We ran LAK on polar orthorhombic HfO2 [Pca2_1] and found that its formation energy is -3.93 eV per atom. In experiments on HfO2 (P21/c), the formation enthalpy is -1145 kJ/mol (298 K, Barin thermochemical tables).
When monoclinic ordered Ge0.5Si0.5O2 [P2] (constrained to the SnSiO4 lattice) is calculated with PBEsol, the static dielectric constant is 5.7.